Computed values

Compound & Space group & System & Theory & Remark & Result & lab value \\
\hline
MoWP2I2 & No. 26 & -1% [001] uniaxial strain & r²SCAN+D3(BJ) & - & volume per atom 22.4 A^3/atom & - \\
wurtzite GaP & P63mc & - & PBEsol & doubtful & average electronic part of the relative permittivity 10.39; static refractive index n(0) averaged over directions 3.224 & GaP (F-43m): electronic permittivity 9.075 (single crystal), refractive index 3.31 (visible) \\
AlNiLa2O6 & No. 123 & under 5 GPa & PBE & doubtful & magnetization M 0.04 Bohr magnetons per atom & - \\
B2NP & P3m1 & at 6 GPa & PBE+D3 & - & density of states N(E) averaged over approximately E_F ± 0.4 eV 0.226 states/eV per atom & - \\
CdZnF4 & Cmmm & - & GW (G0W0 from PBE) & - & theoretical E_g 6.05 eV & - \\
Y2O3 & P6/mmm & - & LAK & - & volume per atom 19.0 A^3/atom & Y2O3 (Ia-3): volume 15.07 Å³/atom (298 K, diffraction) \\
trigonal Se & - & - & HSE06 & - & theoretical minimum vertical band gap 1.145 eV & smallest direct gap 1.95 eV (at an unstated temperature) \\
AlIn5P4As2 & No. 8 & - & HSE06 & - & theoretical minimum vertical band gap 1.507 eV & - \\
TiHf2ZrSi4 & No. 25 & - & PBEsol & - & formation energy from the elements -0.56 eV per atom & - \\
Zr2TiPb3O9 & No. 65 & - & LAK & doubtful: it includes the strain energy of another functional's geometry & formation energy from the elements -2.74 eV per atom & - \\
Fe2CoPt & P4mm & - & MACE-MPA-0 (machine-learned potential) & - & volume per atom 12.9 A^3/atom & - \\
RbSnI3 & Pm-3m & - & r2SCAN & - & length of lattice vector a 6.225 Å; crystallographic density D_x 4.026 g cm⁻³; average nearest-neighbor distance 3.370 Å & - \\
SnPb2S3 & Immm & +1.5% biaxial strain in the (001) plane & PET-MAD-S 1.6 (machine-learned potential) & - & E_strain 3.379 meV atom⁻¹; mean in-plane stress (negative in compression) 1.373 GPa & - \\
NiCoFe2 & No. 47 & (001) in-plane biaxial strain of -1% & LDA & - & theoretical E_g 0.00 eV & - \\
Al4Bi2O9 & No. 55 & +1% [010] uniaxial strain & PBE & - & E_strain 0.568 meV atom⁻¹; uniaxial normal stress (compression negative) 1.434 GPa & - \\
ScGe2TaO8 & No. 82 & - & PBE & - & volume per atom 10.3 A^3/atom & - \\
Mo3WTe8 & No. 44 & - & LDA & doubtful & m_e* 0.49 mₑ & - \\
B1 HfC & - & (001) in-plane biaxial strain of -1% & PBEsol & - & frequency of the lowest Γ-point optical mode (negative values denote imaginary frequencies) 435.1 1/cm & - \\
TiHfO4 & No. 7 & (010) in-plane biaxial strain of -0.5% & PET-OMat-S (machine-learned potential) & - & volume per atom 10.9 A^3/atom & - \\
AlSc2GaB2N6 & No. 8 & - & PBE & - & min. Sc–1NN distance 2.030 Å; maximum first-shell bond length around scandium 2.587 Å & - \\
CuLi2NaO2 & No. 107 & (001) in-plane biaxial strain of +1.5% & PBEsol & - & ε_⊥ (normal to the (001) plane) -1.092 % & - \\
B6N5P & No. 146 & (0001) in-plane biaxial strain of -1.2% & PBEsol & - & volume per atom 6.7 A^3/atom & - \\
cubic BaTiO3 & Pm-3m & -2.4% uniaxial strain along [110] & PBE & - & volume per atom 12.9 A^3/atom & unstrained BaTiO3 (Pm-3m): volume 13.14 Å³/atom (298 K, diffraction) \\
Ga6PAs5 & No. 156 & (10-10) in-plane biaxial strain of -2.4% & PBEsol & - & hole effective mass m_h* harmonically averaged over directions 0.139 mₑ; E_strain 13.55 meV atom⁻¹; mean in-plane stress (negative in compression) -4.048 GPa & - \\